Compound  Symmetry  Case  Theory  Remark  Result  measured
Al3BN4  P-43m, cubic  at 6 GPa  r2SCAN+D4  without LO-TO splitting  highest-frequency Γ mode without LO–TO splitting 811 cm⁻¹  -
Hf2Ti2C  P-3m1, trigonal  on the lattice of Hf2Ti2O  MGGAC  -  density of states N(E) averaged over approximately E_F ± 0.2 eV 0.549 states/eV per atom  -
BaZnGe  P63/mmc, hexagonal  -  LDA  -  calculated band gap E_g 0.0 eV  -
TlF  P4/nmm  -  rVV10  -  volume 22 Å^3/atom  volume = 21.91 Å³/atom (diffraction)
hexagonal FeGe  P6/mmm  +1.5% biaxial strain in the (10-10) plane  r²SCAN  -  lowest zone-center optical phonon frequency (negative if imaginary) 111.4 cm⁻¹  -
NaRuF6  R-3  +0.5% biaxial strain in the (0001) plane  HSE  doubtful: it relaxed to a cell whose proportions differ from the given one's by over 8%  calculated band gap E_g 3.8 eV  -
FePdRhGe  F-43m, cubic  -  HSE  -  E_form -0.5 eV per atom  -
ordered Hf0.5Zr0.5Pd2  Cmmm, orthorhombic  -  r²SCAN  -  volume 17 Å^3/atom  -
SrRhGe3  I4mm  at 2.5 GPa  SevenNet-0 (machine-learned potential)  -  lowest zone-center optical phonon frequency (negative if imaginary) 60.42 cm⁻¹  -
AlBN2  R3m, rhombohedral  +0.8% uniaxial strain along [0001]  TASK  -  calculated band gap E_g 4.3 eV  -
MgNb2O6  Amm2  -  HISS  doubtful  direction-averaged hole mass m_h (harmonic mean) 2.983 m0  -
MgZn2S3  Immm, orthorhombic  -  MACE-MPA-0 (machine-learned potential)  -  E_form -0.8 eV per atom  -
GaBNAs  P-6m2, hexagonal  at 0.5 GPa  PBEsol+D3(BJ)  doubtful: it relaxed to a cell whose proportions differ from the given one's by over 8%  volume 15 Å^3/atom  -
PbCdSn2Te4  P2/m, monoclinic  -2.4% uniaxial strain along [001]  WC  -  calculated band gap E_g 0.0 eV  -
Sn6STe5  P-3m1, trigonal  -4.5% biaxial strain in the (10-10) plane, other dimensions held  GGA-PBEsol  doubtful: differences from other cells or methods may come from unequal k-meshes, smearings or other settings  lowest zone-center optical phonon frequency (negative if imaginary) 38.76 cm⁻¹  -
CdSbP  C2, monoclinic  +1% uniaxial strain along [100]  HSE  -  unit-cell parameter a 4.819 Å; b-axis lattice constant 11.54 Å; length of lattice vector c 6.259 Å; ρ_calc 5.431 g/cm³; average nearest-neighbor distance 2.467 Å; shortest Cd nearest-neighbour distance 2.662 Å  -
LaCuAuAg  R3m, rhombohedral  -  r²SCAN  -  basal-plane resistivity scaling figure of merit (ρ_0λ) 13.70 10⁻¹⁶ Ω m²; ρλ figure of merit for c-axis transport 23.23 10⁻¹⁶ Ω m²  -
AgTaO3  R-3c  -  r2SCAN+D3(BJ)-ATM  -  average high-frequency dielectric constant 5.938; polarization-averaged long-wavelength refractive index 2.437; signed birefringence (n_ε − n_ω) -0.004  -
SrNiSO6  P312, trigonal  -  LDA  doubtful  static dielectric constant κ 11  -
FeNiZn2  P4/mmm, tetragonal  -  HSE  without LO-TO splitting  highest-frequency Γ mode without LO–TO splitting 246 cm⁻¹  -
BaRhCoP2  I-4m2, tetragonal  -  SevenNet-0 (machine-learned potential)  without LO-TO splitting  highest-frequency Γ mode without LO–TO splitting 328 cm⁻¹  -
ordered In0.25Ga0.75P  Amm2, orthorhombic  -  GGA-PBEsol  -  E_form -0.3 eV per atom  -
BeZn5SSe5  Pm  at 1.5 GPa  GGA-PBEsol  -  static dielectric constant κ 10  -
GaSnSb  P-3m1, trigonal  -3% uniaxial strain along [1-100]  LDA  -  density of states N(E) averaged over approximately E_F ± 0.2 eV 0.035 states/eV per atom; E(ε) − E(0) 6.319 meV atom⁻¹; axial stress under uniaxial loading (tensile positive) -2.214 GPa  -
InZn2  R-3m, rhombohedral  -  r²SCAN  -  volume 21 Å^3/atom  -
AuInSn  P4/nmm, tetragonal  -  vdW-DF-C09  -  volume 23 Å^3/atom  -
Sc2SnSe2S2  Cm, monoclinic  -  LDA (VWN)  doubtful: it includes the strain energy of another functional's geometry  mixing energy relative to Sc2SnSe4 and Sc2SnS4 in the C2/m structure 0.499 meV atom⁻¹  -
Ag3BiTe4  C2/m, monoclinic  -  LDA  doubtful: it includes the strain energy of another functional's geometry  E_form 0.0 eV per atom  -
wurtzite boron nitride  -  -1.2% uniaxial strain along [11-20]  PET-MAD-S 1.6 (machine-learned potential)  -  E(ε) − E(0) 2.406 meV atom⁻¹; axial stress under uniaxial loading (tensile positive) -11.13 GPa  -
ordered Cd0.5Hg0.5Se  Cm, monoclinic  -0.75% biaxial strain in the (001) plane  GGA-PBEsol  -  lowest zone-center optical phonon frequency (negative if imaginary) 20.72 cm⁻¹  -
Ga3AlBAs5  Imm2, orthorhombic  -  HSE  -  calculated band gap E_g 1.3 eV  -
SnPtS3Se  C2/m  -  r²SCAN  -  m_e* 0.42 m0  -